| Crystal | Symmetry | System | Method | Remark | Result | experiment |
|---|---|---|---|---|---|---|
| hexagonal Ga2S3 | P61 | - | PBEsol+D3(BJ) | - | calculated maximum gap around the Fermi energy 1.825 eV; calculated E_LUMO − E_HOMO 1.825 eV | Ga2S3 (Cc): band gap = 3.2 eV |
| ScIn4AlN6 | P3m1 | - | MN12-SX | - | calculated maximum gap around the Fermi energy 1.227 eV; calculated E_LUMO − E_HOMO 1.227 eV | - |
| barium orthothiosilicate (Ba2SiS4) | No. 11 | neutral lithium interstitial, 28 atoms per supercell | DFT-HSE06 | doubtful: the cell may not be fully relaxed | calculated maximum gap around the Fermi energy 3.731 eV | - |
| AlSiCN | No. 156 | tin atom occupying a silicon lattice site, on 1 of 18 sublattice sites | DFT (LDA) | - | calculated maximum gap around the Fermi energy 3.313 eV; calculated E_LUMO − E_HOMO 3.313 eV | - |
| ZnAl4GeN6 | No. 8 | carbon atom occupying a nitrogen lattice site (site 4 of 4), on 1 of 18 sublattice sites | r²SCANh | - | calculated maximum gap around the Fermi energy 2.257 eV; calculated E_LUMO − E_HOMO 1.880 eV; total magnetic moment per cell 1 μB; maximum site-projected spin moment 0.432 μB | - |
| SrVP2O8 | No. 12 | - | DFT-HSE06 | doubtful | calculated maximum gap around the Fermi energy 2.811 eV | - |
| CaSb2F12 | - | atomically thin sheet | DFT-HSE06 | - | calculated maximum gap around the Fermi energy 7.539 eV; calculated E_LUMO − E_HOMO 7.539 eV | - |
| stannite Cu2ZnSiTe4 | - | - | DFT-HSE06 | - | calculated maximum gap around the Fermi energy 1.046 eV; calculated E_LUMO − E_HOMO 1.046 eV | band gap = 1.47 eV (stannite, 300 K, direct) |
| ordered GeS0.4Se0.4Te0.2 | No. 8 | neutral vacancy on the selenium sublattice (site 2 of 2), 30 atoms per supercell | HSE12s | doubtful: the cells may differ in a second way, such as a distortion that only some of them made, so their differences needn't come from the stated change | calculated maximum gap around the Fermi energy 0.355 eV; calculated E_LUMO − E_HOMO 0.355 eV | - |
| Cd2HgS3 | Cm | - | DFT-HSE06 | - | calculated maximum gap around the Fermi energy 1.544 eV; calculated E_LUMO − E_HOMO 1.544 eV | - |
| AgCN4H4 | No. 2 | platinum atom occupying a silver lattice site, on 1 of 4 sublattice sites | DD-r²SCANH | doubtful | calculated maximum gap around the Fermi energy 3.027 eV | - |
| ordered In0.5Ga0.5N | No. 38 | - | DFT (LDA) | - | calculated maximum gap around the Fermi energy 0.448 eV; calculated E_LUMO − E_HOMO 0.448 eV | In0.5Ga0.5N (alloy, wurtzite, P63mc): band gap = 1.75 eV (film, 295 K, optical absorption) |
| AgAlS2 | R-3m | Cu substituting for Ag, 7.69% Cu | DFT-HSE06 | - | calculated maximum gap around the Fermi energy 2.677 eV; calculated E_LUMO − E_HOMO 2.677 eV | undoped AgAlS2 (I-42d): band gap = 3.13 eV (single crystal, room-temperature gap) |
| Ge2VF8 | C2/m | neutral F vacancy (next to 1 Ge), 33-atom cell | rVV10 | doubtful | calculated maximum gap around the Fermi energy 1.281 eV | - |
| Cd2Zn2SSe3 | P3m1 | Br substituting for Se (next to 4 Zn), 1 in 12 | DFT-r2SCAN | - | calculated maximum gap around the Fermi energy 1.177 eV; calculated E_LUMO − E_HOMO 0.000 eV | - |
| ordered GeSe0.5Te0.5 | No. 160 | - | N12 | - | calculated maximum gap around the Fermi energy 0.495 eV; calculated E_LUMO − E_HOMO 0.495 eV | - |